{"formula": "CuCoIrW", "sg": "F-43m", "xc": "MGGAC", "mean carrier speed at the Fermi energy [10⁵ m/s]": 3.150, "spin polarisation near the Fermi level [%]": 67.32}
{"formula": "In2O3", "sg": "C2/m", "case": "external pressure of 4 GPa", "xc": "r2SCAN", "mean atomic volume [Å3/atom]": 12, "experimental value": "In2O3 (R-3c) at ambient pressure: volume = 12.61 Å³/atom (diffraction)"}
{"formula": "WV2HfO10", "sg": "P4", "case": "external pressure of 10 GPa", "xc": "SCAN", "absorption edge at α = 10 μm⁻¹ [eV]": 3.356, "reflectivity at 589 nm [%]": 22.10, "refractive index at 589 nm": 2.772, "589 nm extinction coefficient": 0.076, "refractive index at 193 nm": 2.000, "193 nm extinction coefficient": 1.127}
{"formula": "Ge6SSe3Te2", "sg": "P3m1", "case": "ε_biax = +3% in the (0001) plane", "xc": "r2SCAN", "mean atomic volume [Å3/atom]": 25}